Computed values

Compound; Space group; System; Theory; V/N [Å3/atom]; experimental value
Ca2ScNbO6; Pmm2; -; DFT-PBEsol; 13.1; -
monoclinic Cd3Se2SnTe2; Pm; -; rVV10; 27.8; -
monoclinic Ge2Ni3PtSi2; Pm; at 3 GPa; SevenNet-l3i5 (machine-learned potential); 13.5; -
orthorhombic Al2O5Si; Cmcm; -; DFT-r2SCAN; 9.2; Al2O5Si (P-1): volume = 9.19 Å³/atom (diffraction)